tetragonal TaFeIr$_{2}$ in I$\bar{4}$m2 / PBEsol (remark: not the ground state) / magnetic moment per atom 0.17 μB per atom
L12 Fe$_{3}$Pt, (111)-plane biaxial strain: -1.5% / r2SCAN / mean atomic volume 13.1 Å3/atom; vs experimental value: unstrained Fe3Pt (Pm-3m): volume = 12.97 Å³/atom (diffraction)